First-principles data

| formula | space group | system | method | result | measured |
|---|---|---|---|---|---|
| ThMo<sub>2</sub>O<sub>8</sub> (thorium molybdate) | No. 164 | - | DD-r2SCANH with spin-orbit coupling | theoretical band gap E<sub>g</sub> 6.41 eV | - |
| GaGeSiP | No. 160 | - | r2SCAN | shear modulus 60 GPa; elastic modulus (E) 146 GPa | - |
| MoO3 | Cmcm | no spin | HSE06 | theoretical band gap E<sub>g</sub> 3.03 eV | MoO3 (orthorhombic alpha-MoO3, Pnma): band gap = 3.2 eV |
| KAgSe2 | P4/mbm | (100) surface | r2SCAN+rVV10 | E<sub>surf</sub> 0.32 J/m^2 | - |
| (100)-oriented In<sub>3</sub>Cu<sub>2</sub>Pt<sub>3</sub> surface | No. 63 | - | r2SCAN | vacuum work function 4.57 eV | - |
| NaSi2 | P-3m1 | - | r2SCAN | average volume per atom 21.9 Å³ per atom | - |
| CrAlP<sub>2</sub>O<sub>2</sub>N<sub>4</sub> | No. 8 | temperature: 300, grain: 20 | r2SCAN | relative weight of four-phonon processes in the scattering of heat-conducting phonons at room temperature (r2SCAN Boltzmann transport) 2.1 %; r2SCAN BTE mean free path Λ<sub>50</sub> at 50% thermal conductivity accumulation at room temperature 150.6 nm | - |
| Ag<sub>2</sub>LaO<sub>4</sub> | No. 15 | - | r2SCAN | density 7.20 g/cm^3; energy relative to competing phases -21 meV atom⁻¹; cohesive energy E<sub>c</sub> 4.49 eV per atom | - |
| Ca3AsSe | P3m1 | - | r2SCAN | density 2.76 g/cm^3; energy relative to competing phases 161 meV atom⁻¹; cohesive energy E<sub>c</sub> 3.80 eV per atom; electronic DOS g(E<sub>F</sub>) 0.29 per eV per atom | - |
| K6AlO3 | P-1 | - | r2SCAN | average volume per atom 39.5 Å³ per atom | - |
| Co<sub>2</sub>Si<sub>3</sub>Te<sub>3</sub> | No. 148 | - | HSE06 | theoretical band gap E<sub>g</sub> 1.23 eV | - |
| Na2W2O7 | P21 | - | r2SCAN | E<sub>f</sub> -2.33 eV per atom | Na2W2O7 (Cmce): formation enthalpy = -574.8 kcal/mol (298 K) |
| Nb<sub>2</sub>CaO<sub>4</sub> | No. 57 | - | Meep, on r2SCAN with the gap of HSE06 | 193 nm extinction ratio as a wire-grid polarizer 8.2 dB; transmittance of the wire-grid polariser at a wavelength of 193 nm 25 % | - |
| Nd3O4F | R-3m | temperature: 300 | Boltzmann equation in r2SCAN | orientationally averaged κ<sub>lat</sub> at room temperature from r2SCAN 3.44 W/(m·K); smallest principal value of the lattice thermal conductivity tensor at room temperature from the Boltzmann transport equation with r²SCAN 2.66 W/(m·K); κ<sub>L</sub>,max/κ<sub>L</sub>,min at room temperature (r2SCAN, BTE) 1.44; average frequency-normalised phonon broadening at room temperature at the r2SCAN level 3.0 %; Wigner coherence term as a fraction of the total lattice thermal conductivity at room temperature (r2SCAN, Boltzmann transport) 12.21 % | - |
| Zn<sub>4</sub>SiAs<sub>4</sub> | No. 215 | - | HSE06 | density 5.22 g/cm^3; energy relative to competing phases 197 meV atom⁻¹ | - |
| La<sub>2</sub>PbS<sub>4</sub> | No. 122 | - | r2SCAN+rVV10 | average volume per atom 24.1 Å³ per atom | - |
| (100)-oriented AgTlTe surface | No. 62 | - | r2SCAN+rVV10 | IP 4.37 eV | - |
| Cr<sub>2</sub>O<sub>4</sub>F | No. 85 | gap: HSE06, wavelength: 193, thickness: 500 | r2SCAN with independent particles and HSE06's gap, where absorption reaches 1 per μm | E(α = 1 μm⁻¹) 2.80 eV | - |
| La<sub>7</sub>Te<sub>8</sub> | No. 212 | - | r2SCAN+rVV10 | shear modulus 26 GPa; elastic modulus (E) 67 GPa | - |
| (210)-oriented PbZn<sub>11</sub> surface | No. 141 | - | r2SCAN | E<sub>surf</sub> 0.70 J/m^2 | - |
| TeSe2 | C2/m | - | r2SCAN+rVV10 | shear modulus 17 GPa; elastic modulus (E) 42 GPa | - |
| TlTaO3 | P21/c | - | r2SCAN | average volume per atom 16.6 Å³ per atom | - |
| Ti<sub>9</sub>Ge<sub>5</sub>Si<sub>2</sub> | No. 121 | - | PBEsol | shear modulus 63 GPa; elastic modulus (E) 165 GPa | - |
| Ir<sub>2</sub>Os<sub>2</sub>BaB<sub>4</sub> | No. 81 | - | Meep, on r2SCAN | image contrast of the mask's dense lines 96.9 %; mask ΔBF between two pitches 6.0 nm | - |
| NbV<sub>3</sub>O<sub>20</sub>P<sub>4</sub> | No. 6 | - | r2SCAN+U | shear modulus 39 GPa; elastic modulus (E) 96 GPa | - |
| V5PS3 | Cm | - | r2SCAN | √⟨v_F²⟩ 1.89 10⁵ m/s; plasma frequency for light polarized along a 1.65 eV; plasma frequency along the b axis 2.18 eV; c-axis plasma energy ħω_p 1.54 eV | - |
| GaSiPN<sub>4</sub> | No. 24 | - | first-order quasi-harmonic phonons in HSE06 (with r2SCAN's k-mesh correction) | quasi-harmonic atomic volume at room temperature (HSE06) 9.97 Å³ per atom; fraction of the positive contribution to thermal expansion canceled by modes with negative Grüneisen parameters at room temperature (HSE06) 3 %; linear thermal expansion coefficient along the a axis at room temperature (HSE06) 2.0 ppm/°C; thermal expansion coefficient along the b axis at room temperature (HSE06) 2.1 ppm/°C; thermal expansion coefficient along the c axis at room temperature (HSE06) 1.6 ppm/°C; CLTE in the direction of lowest expansion (HSE06, 300 K) 1.6 ppm/°C | - |
| (100)-oriented Ru<sub>3</sub>VC surface | No. 221 | - | r2SCAN | E<sub>surf</sub> 1.80 J/m^2 | - |
| Cd2ZnI6 | Ccce | - | r2SCAN | theoretical band gap E<sub>g</sub> 2.74 eV | - |
| Os<sub>6</sub>V<sub>2</sub>C | No. 164 | - | r2SCAN | average volume per atom 12.8 Å³ per atom | - |
| TiHg<sub>2</sub>O<sub>4</sub> | No. 70 | - | r2SCAN+U | average volume per atom 15.7 Å³ per atom | - |
| marcasite LiO2 | Pnnm | - | HSE06 | largest atom-resolved magnetic moment 0.29 μB; μ<sub>0M</sub> 0.00 T; energetic preference for ferromagnetism over the lowest-lying alternative ordering -26 meV per magnetic atom | - |